Simulation summary

- tetragonal Fe<sub>2</sub>Ir<sub>3</sub>Zn [P4/mmm]: PET-OMat-S (machine-learned potential) volume 13.1 Å³/atom
- monoclinic PtPdZn<sub>4</sub> [C2/m]: PBEsol volume 13.8 Å³/atom
- WMoSSe3 [Pm]: r2SCAN+D3(BJ) volume 19.9 Å³/atom
- trigonal Mo<sub>2</sub>PtC [P-3m1]: PET-OMAD-S (machine-learned potential) volume 12.8 Å³/atom
- orthorhombic LaAuSi [Cmcm]: HSE06 volume 23.3 Å³/atom
- tetragonal Mo<sub>4</sub>Cr<sub>3</sub> [I4/mmm]: r2SCAN+rVV10 volume 13.8 Å³/atom
- tetragonal LaCoGeN [P4/nmm]: PET-OMat-S (machine-learned potential) volume 16.1 Å³/atom
- orthorhombic Li<sub>3</sub>Ge [Immm]: MACE-MPA-0 (machine-learned potential) volume 15.1 Å³/atom
- Sc6Cd5Si [Cmmm]: HSE06 volume 21.2 Å³/atom
- cubic Cs<sub>2</sub>AgFeCl<sub>6</sub>: HSE06 (remark: not the ground state) volume 28.0 Å³/atom
- tetragonal CaTaNi<sub>4</sub>Pd<sub>2</sub> [P-4m2]: PBEsol volume 13.7 Å³/atom
- monoclinic Ti<sub>2</sub>MoSeTe<sub>5</sub> [Cm]: r2SCAN+rVV10 volume 26.0 Å³/atom
- CdSnP<sub>2</sub> chalcopyrite: MS1 volume 25.8 Å³/atom
- trigonal Fe<sub>2</sub>Co [P-3m1]: r²SCAN volume 11.4 Å³/atom
- SrMg6In2 [P4/mmm]: HSE06 volume 25.9 Å³/atom
- monoclinic ZrMoWO<sub>8</sub> [Cc]: PET-MAD-S 1.6 (machine-learned potential) volume 13.0 Å³/atom
- hexagonal NaSe [P6<sub>3</sub>/mmc]: PBEsol+D3 volume 23.8 Å³/atom
- B2 SmRh: HSE06 volume 21.8 Å³/atom [measured: volume 20.82 Å³/atom (diffraction)]
- trigonal Ca<sub>6</sub>Sn<sub>2</sub>O [P-3m1]: MACE-MPA-0 (machine-learned potential) volume 26.6 Å³/atom
- tetragonal Sc<sub>4</sub>CS<sub>3</sub> [I4/mmm]: SevenNet-l3i5 (machine-learned potential) volume 16.7 Å³/atom
- CaMnCl6 [C2]: rVV10 volume 25.6 Å³/atom
- monoclinic Ba<sub>3</sub>Sr<sub>2</sub>CaPd<sub>3</sub>Ag<sub>3</sub> [C2]: r²SCAN volume 30.5 Å³/atom
- orthorhombic WVO<sub>4</sub> [Pmn2<sub>1</sub>]: PET-OMat-S (machine-learned potential) (remark: doubtful: it relaxed to a cell whose proportions differ from the given one's by over 8%) volume 11.6 Å³/atom
- tetragonal K<sub>2</sub>SBrCl<sub>5</sub> [I4mm]: WC volume 25.7 Å³/atom